With DFT-r2SCAN, we obtain for LuFe2Co3 [P6/mmm] a magnetic moment of 1.62 μB per atom.

Calculations on MnRb<sub>2</sub>Cl<sub>5</sub> [P4/mmm] with r2SCANh yield a magnetic moment of 0.00 μB per atom.

With DFT-r2SCAN, we obtain for In<sub>4</sub>AuYb [Cmcm] a density of 9.50 g/cm³, an energy above competing phases of 35 meV/atom, a cohesive energy of 2.93 eV/atom and a states at Fermi level of 0.34 per eV per atom.

Calculations on W<sub>5</sub>In<sub>3</sub>LiO<sub>20</sub> [Pc] with DFT-r2SCAN yield a volume of 12.1 Å³ per atom.

With DFT-r2SCAN, we obtain for VPt<sub>3</sub>O<sub>8</sub> [C2/m] a formation energy of -1.15 eV per atom.

Experimentally, LiBO2 (P21/c) has a volume of 9.26 Å³/atom (diffraction). Calculations on LiBO<sub>2</sub> [R-3m] with r2SCANh yield a volume of 10.2 Å³ per atom.

Calculations on AlHgLiCl<sub>4</sub> [I-4] with HSEsol yield a formation energy of -1.45 eV per atom.

Calculations on NaSiO<sub>5</sub>As [C2/c] with DFT-r2SCAN yield a volume of 10.2 Å³ per atom.

Calculations on Cr4NiAs5 [C2] with DFT-r2SCAN yield a magnetic moment of 0.61 μB per atom.

Calculations on Cr2VO5 [Cc] with DFT-r2SCAN yield a largest atomic moment of 2.40 μB, a magnetisation of 1.02 T and a lead of parallel spins over the best other order of 6.2 meV per magnetic atom.

With DFT-r2SCAN, we obtain for IrScGe<sub>2</sub> [Pnma] a magnetic moment of 0.00 μB per atom.

With DFT-r2SCAN, we obtain for K4MgTe3O12 [P1] a density of 4.11 g/cm³, an energy above competing phases of 31 meV/atom and a cohesive energy of 3.89 eV/atom.